Calculated properties

Measurements on LaCuOSe (P4/nmm) find a band gap of 2.8 eV (direct). Calculations on tetragonal LaCuOSe [P4/nmm] with LDA (VWN) yield a calculated smallest direct gap of 1.415 eV.
With DFT (PBE), we obtain for CuZn4 [C2/m] (+3% uniaxial strain along [100], other dimensions held) a mean distance to the closest neighbouring atom of 2.638 Å, a minimum first-shell distance around Cu of 2.626 Å and a longest Cu–X distance (X = first-shell neighbor) of 2.739 Å.
Experimentally, CaZrO3 (Pm-3m) has a volume of 12.99 Å³/atom (diffraction). With DFT (PBE), we obtain for tetragonal CaZrO3 [P4mm] an atomic volume of 14.6 Å³ per atom.
Calculations on cubic Ca3AsSb [Pm-3m] (-2.4% uniaxial strain along [110]) with DFT (PBEsol) yield a calculated smallest direct gap of 0.343 eV.
Calculations on cubic In3AlP4 [P-43m] (+2.4% biaxial strain in the (001) plane) with SevenNet-0 (machine-learned potential) yield a strain energy Es of 8.156 meV atom⁻¹ and an average of the two in-plane principal stresses (tension taken as positive) of 2.139 GPa.
With DFT (PBEsol), we obtain for a two-dimensional (2D) nanosheet of VFeBr6 (remark: not the ground state) an electronic density of states near the Fermi level (within about 0.2 eV) of 1.480 states/eV per atom, a spin polarisation in the vicinity of the Fermi level of 12.86 % and a largest atomic spin magnetic moment of 3.572 Bohr magnetons.
Calculations on Sc2AlGaP4 [P3m1] with DFT (PBEsol) yield an atomic volume of 22.9 Å³ per atom.
Calculations on cubic MnSe [Fm-3m] (on the lattice of MnS) with DFT (r2SCAN) yield a magnetization M of 2.30 μ_B/atom.
Experiment gives HgCl2 (Pnma) an optical gap of 4.45 eV (300 K, optical absorption edge). With HSE06@PBE, we obtain for HgCl2 [R-3m] a calculated smallest direct gap of 3.389 eV.
In experiments on BeTe (F-43m), the electronic permittivity is 6.9. With DFT (PBEsol), we obtain for wurtzite BeTe a softest optical mode frequency at q = 0 (negative if unstable) of 65.58 cm^-1 and an average high-frequency dielectric constant of 7.494.
Calculations on rhombohedral Y3AlO6 [R-3] with HSE06@PBE yield a calculated smallest direct gap of 6.340 eV.
With hybrid DFT (HSE06), we obtain for rhombohedral Al2NP [R3m] (-0.5% uniaxial strain along [1-100]) a calculated band gap of 0.26 eV.
With vdW-DF-cx, we obtain for orthorhombic HfSn3O8 [Pmm2] (on the lattice of HfZr3O8) an electron effective mass m* of 0.21 m0.
With HSE06@PBE, we obtain for tetragonal BaSr3Al2Nb2O12 [I4mm] a calculated smallest direct gap of 2.507 eV.
With DFT (LDA), we obtain for hexagonal TaNb4VN6 [P-6] an electronic density of states near the Fermi level (within about 0.4 eV) of 0.234 states/eV per atom.
Calculations on monoclinic SbP4TaO10 [Pc] (-1% biaxial strain in the (010) plane) with DFT (PBE) yield a longest O–X distance (X = first-shell neighbor) of 2.069 Å and an out-of-plane strain normal to (010) of 1.137 %.
With PBE+D3(BJ), we obtain for hexagonal Ga2TeSe [P-6m2] (+1.2% biaxial strain in the (0001) plane) an out-of-plane strain normal to (0001) of -1.075 %.
Calculations on monoclinic In2Ga2As3Sb [Cm] with DFT (LDA) yield a softest optical mode frequency at q = 0 (negative if unstable) of 36.09 cm^-1.
With DFT (r2SCAN), we obtain for hexagonal La2In [P63/mmc] an atomic volume of 32.9 Å³ per atom.
With rVV10, we obtain for hexagonal MoPtTe4 [P-6m2] an electronic density of states near the Fermi level (within about 0.2 eV) of 0.489 states/eV per atom.
Calculations on CSi3 [P-4m2] with SCAN yield an electronic density of states near the Fermi level (within about 0.2 eV) of 0.073 states/eV per atom.
With DFT (PBEsol), we obtain for orthorhombic Hf2ZrSiO8 [Amm2] an atomic volume of 10.7 Å³ per atom.
With DFT (PBE), we obtain for Al4As3P [P-43m] an enthalpy of formation of -0.52 eV atom⁻¹.
With GFN1-xTB (tight binding), we obtain for rhombohedral GeSi3 [R3m] (-3% biaxial strain in the (0001) plane) (remark: doubtful: the gap is so narrow that the bands may be crossed or inverted) a calculated band gap of 0.04 eV.